Calculated properties

crystal, space group, system, observed, method, remark, static k value
Na3KSiCN4, "Cm, #8", -, -, r²SCAN, -, 14
KCaIrH6, F-43m, -, -, PBEsol, -, 10
Ga2Ca3O6, "I4/mmm, #139", -, -, r2SCAN+D3(BJ)-ATM, -, 31
GaAl6P4As3, R3m, +1% biaxial strain in the (11-20) plane, -, PBEsol, -, 11
CaLiBN2, "I-4m2, #119", -, -, PBEsol, -, 11
LaKSSe, "R3m, #160", -, -, PBEsol, -, 13
Cs4Cd2Se3S, Cm, -, -, PBEsol, -, 10
RbCs3N6Br2, "P4, #75", -, -, PBEsol, -, 7
yttrium indate, "Pnma, #62", -, "YInO3 (P63cm): static permittivity = 10 (295 K, impedance spectroscopy)", r2SCAN+D3(BJ), -, 35
AuAlSeS, P-1, -, -, PBEsol, doubtful, 14
MgAg2TiS4, I-4, -, -, r2SCAN+D3(BJ)-ATM, -, 10
calcium metaantimonate, "C2/m, #12", -, -, r²SCAN, -, 10
Al4P2AsSb, "Pmm2, #25", -, -, PBEsol, doubtful, 12
MgSiPAs, "Cc, #9", -, -, r²SCAN, -, 11
Al3AgCu2O6, "C2/m, #12", -, -, PBEsol, -, 10
Ca2MgSe3, Immm, -, -, PBEsol, -, 18